- LaScGeI2, sheet: DFT-PBEsol (remark: doubtful: the gap is so narrow that the bands may be crossed or inverted) calculated E$_{gap}$ 0.14 eV
- GeSnSe$_2$ (space group P4mm): rev-vdW-DF2 theoretical density 5.623 g/cm³, average nearest-neighbor distance 2.762 Å, cell parameter a 5.002 Å, average distance from the Se site to its 4 nearest neighbors 2.802 Å
- Ru$_4$NbTa$_3$ (space group Pmmm): MACE-MPA-0 (machine-learned potential) G$_H$ 66.79 GPa, Hill-averaged Young's modulus 181.2 GPa, ν$_{VRH}$ 0.357, aggregate compressional wave velocity V$_P$ 4.740 km/s, shear sound speed (polycrystalline) 2.238 km/s, Debye temperature from elastic constants 296.4 K
- spinel Sn$_3$N$_4$, at 9 GPa: DFT (LDA) electron effective mass m* 0.15 m0
- demicheleite-(Cl) (BiSCl), -1.5% biaxial strain in the (001) plane: PBE0@PBE calculated E$_{gap}$ 3.18 eV; vs measured: unstrained BiSCl (Pnma): band gap = 1.9 eV (powder)
- Ge$_3$Si$_{13}$ (space group Cm), -2% uniaxial strain along [100]: GFN1-xTB (tight binding) strain energy E$_s$ 3.823 meV atom⁻¹, stress along the uniaxial loading direction (positive for tension) -2.731 GPa
- Ti$_4$ZrHfN$_6$ (space group P3m1): DFT-PBE volume 10.4 Å³ per atom
- Zr$_2$HfSi$_3$C$_6$ (space group P31m): MACE-MPA-0 (machine-learned potential) (remark: without LO-TO splitting) maximum zone-center phonon frequency (no LO-TO splitting) 679 cm-1
- NiAlCo$_2$ (space group Pmmm): DFT-PBE net magnetization 0.68 μB/atom
- VTaO$_4$ (space group Cmmm): DFT (LDA) electronic DOS in a window of about ±0.2 eV centered on the Fermi energy 0.582 states/eV per atom, spin polarization near E$_F$ 86.36 %, max. atomic spin moment m$_s$ 1.569 Bohr magnetons
- YAgCs$_2$Br$_6$ (space group P4/mmm): DFT-PBE (remark: doubtful: it includes the strain energy of another functional's geometry) E$_{form}$ -1.64 eV per atom
- Sr4AlNbO8 (space group C2/m): DFT-PBE (remark: doubtful) electron effective mass m* 1.07 m0
- SnZrPb$_2$O$_6$ (space group Imm2): DFT-PBEsol volume 14.2 Å³ per atom
- C54 NbSi$_2$: PET-MAD-S 1.6 (machine-learned potential) lowest optical phonon frequency at Γ (imaginary shown as negative) 186.8 cm-1
- NbTaC$_2$ (space group P$\bar{6}$): SevenNet-0 (machine-learned potential) C44 95.24 GPa
- MoHfTi$_2$C$_4$ (space group P2/m), +3.6% uniaxial strain along [001], other dimensions held: DFT-PBE average nearest-neighbor distance 2.213 Å, shortest bond length from Mo to its first coordination sphere 2.220 Å, d$_{max}$ from Mo to its first coordination shell 2.247 Å